First-principles data

| Formula | Space group | Case | Functional | Remark | Result | measured |
|---|---|---|---|---|---|---|
| AlB2N3 | I-4m2 | +0.5% biaxial strain in the (100) plane | PBEsol+D3(BJ) | - | calculated energy gap 2.96 eV | - |
| AgAl3 | P4/mmm | - | PBEsol | doubtful | mean magnitude of the group velocity on the Fermi surface 9.437 10⁵ m/s | - |
| diamond cubic Sn | - | +1% biaxial strain in the (001) plane | PBEsol | - | average DOS within approximately ±0.2 eV of the Fermi level 0.075 states/eV per atom; arithmetic mean of the Voigt and Reuss shear moduli 21.67 GPa; polycrystalline Young's modulus (Hill) 55.14 GPa; Voigt-Reuss-Hill Poisson ratio ν_VRH 0.273; longitudinal wave velocity of the polycrystalline aggregate 3.515 km/s; speed of sound (shear waves, polycrystal) 1.965 km/s | unstrained Sn (I41/amd): Young's modulus 45 GPa (approximate), longitudinal speed of sound 3.43 km/s; unstrained Sn (beta (white tin), I41/amd): Poisson's ratio 0.33; unstrained Sn (tetragonal, I41/amd): shear modulus 20.4 GPa (polycrystal); unstrained Sn (β-Sn (white), I41/amd): transverse speed of sound 1650 m/s (293 K) |
| breithauptite (NiSb) | P63/mmc | - | LDA | - | average DOS within approximately ±0.2 eV of the Fermi level 0.524 states/eV per atom; mean magnitude of the group velocity on the Fermi surface 5.939 10⁵ m/s | - |
| antifluorite Na2S | - | +2% biaxial strain in the (001) plane | HSE06@PBE | - | calculated smallest valence-to-conduction band gap at the same k-point 3.356 eV | - |
| 4H-Ag | - | started as P63/mmc | MEAM (force field) | - | volume per atom 16.9 Å³/atom | volume 18.04 Å³/atom (diffraction) |
| YAlN2 | P3m1 | -3% biaxial strain in the (0001) plane | MACE-MPA-0+D3(BJ) (machine-learned potential) | - | volume per atom 13.6 Å³/atom | - |
| HfMoTi2N4 | I-4m2 | - | r2SCAN | - | volume per atom 10.2 Å³/atom | - |
| ordered HgTe0.25S0.75 | P-43m | - | LDA | - | speed of sound (shear waves, polycrystal) 1.341 km/s; Debye temperature from elastic wave velocities 151.0 K | - |
| LaNiBN | P4/nmm | - | PBEsol | - | unit-cell parameter a 3.705 Å; c-axis length 7.370 Å; density ρ 7.303 g/cm^3; ⟨dNN⟩ 1.880 Å | a = 3.72, c = 7.59 Å |
| In3BSb4 | P-43m | - | PBEsol | - | Voigt-Reuss-Hill Poisson ratio ν_VRH 0.300; empirical Vickers hardness estimate 3.602 GPa; longitudinal wave velocity of the polycrystalline aggregate 3.767 km/s; speed of sound (shear waves, polycrystal) 2.015 km/s; Debye temperature from elastic wave velocities 216.2 K | - |
| Rb3W | Fm-3m | - | PBEsol | doubtful | average DOS within approximately ±0.4 eV of the Fermi level 2.954 states/eV per atom | - |
| TiMoAlC | P63mc | - | r2SCAN | - | formation energy per atom -0.59 eV per atom | - |
| merenskyite (PdTe2) | - | +2.4% biaxial strain in the (0001) plane | RPBE | - | volume per atom 26.5 Å³/atom | unstrained PdTe2 (P-3m1): volume 23.90 Å³/atom (113 K, diffraction) |
| AlB2-type MoB2 | - | - | rSCAN | - | average DOS within approximately ±0.2 eV of the Fermi level 0.480 states/eV per atom; mean magnitude of the group velocity on the Fermi surface 6.599 10⁵ m/s | - |
| Sc2AlN3 | P-3m1 | - | HSE06 | - | calculated smallest valence-to-conduction band gap at the same k-point 3.045 eV | - |
| cubic CoSe2 | Pa-3 | - | PBE | - | volume per atom 16.5 Å³/atom | volume 16.76 Å³/atom (diffraction) |
| B1 SrO | - | - | rSCAN | - | calculated energy gap 3.82 eV | band gap 5.8 eV |
| Mo2RuCu | P4mm | - | PBE | doubtful: it includes the strain energy of another functional's geometry | formation energy per atom 0.22 eV per atom | - |
| InN | - | - | PBEsol on HSE06 bands+SOC | - | direction-averaged μe at 300 K 4975 cm²/Vs; in-plane (basal) electron mobility at 300 K 5200 cm²/Vs; μn (∥ c, T = 300 K) 4524 cm²/Vs; mean mobility of electrons parallel to the strained plane at T = 300 K 5200 cm²/Vs; electron mobility perpendicular to the strained plane at 300 K 4524 cm²/Vs; μp at 300 K (isotropic average) 51.79 cm²/Vs | electron mobility 3300 cm²/(V s), electron mobility 3200 cm²/(V s) (wurtzite, 298 K, low doping), electron mobility 3200 cm²/(V s) (wurtzite), hole mobility 30 cm²/(V s) (wurtzite, 300 K) |
| 1T-NbTe2 | P-3m1 | - | PBEsol | - | lowest q = 0 optical phonon frequency ν_opt (minus sign if imaginary) 111.1 cm^-1 | - |
| NaCl | - | - | GW (G0W0 from PBE) | - | calculated energy gap 8.13 eV | band gap 8.5 eV (rock-salt, approximate) |
| NbC | P-6m2 | - | LDA | - | average DOS within approximately ±0.2 eV of the Fermi level 0.794 states/eV per atom; mean magnitude of the group velocity on the Fermi surface 3.750 10⁵ m/s; arithmetic mean of the Voigt and Reuss shear moduli 109.3 GPa; polycrystalline Young's modulus (Hill) 292.4 GPa; single-crystal elastic constant C11 496.8 GPa; single-crystal elastic constant C12 187.6 GPa | NbC (B1, Fm-3m): shear modulus 188 GPa (300 K); NbC (Fm-3m): Young's modulus 580 GPa |
| YGaN2 | P3m1 | -3% biaxial strain in the (0001) plane | GLLB-SC | - | calculated smallest valence-to-conduction band gap at the same k-point 2.755 eV | - |
| ScYAlN3 | P3m1 | - | PBEsol | - | arithmetic mean of the Voigt and Reuss shear moduli 125.4 GPa; polycrystalline Young's modulus (Hill) 312.0 GPa; single-crystal elastic constant C11 374.3 GPa; single-crystal elastic constant C12 129.5 GPa; single-crystal elastic constant C13 97.61 GPa | - |
| zinc-blende BP | F-43m | +0.5% uniaxial strain along [111] | TPSS | - | volume per atom 11.8 Å³/atom | unstrained BP (F-43m): volume 11.77 Å³/atom (diffraction) |
| CaMg2Sb2 | P-3m1 | at 2 GPa | PBEsol | without LO-TO splitting | highest optical phonon frequency at Γ 254 cm^-1 | - |
| B2PSb | P-4m2 | - | rSCAN | - | harmonic mean of the directional hole effective masses 0.228 m_e | - |
| CaZnSe2 | P3m1 | - | PBEsol | - | formation energy per atom -1.09 eV per atom | - |
| NaNGeO | R3m | - | PBE | - | formation energy per atom -0.15 eV per atom | - |
| NiSn2 | P-3m1 | - | PBEsol | - | volume per atom 19.8 Å³/atom | - |
| ordered BeTe0.75Se0.25 | P-43m | - | PET-OMAD-S+D3(BJ) (machine-learned potential) | - | lattice thermal conductivity (κxx + κyy + κzz)/3 at 300 K 57.15 W/mK; lattice thermal conductivity (κxx + κyy + κzz)/3 at 300 K with one isotope per element 82.53 W/mK | - |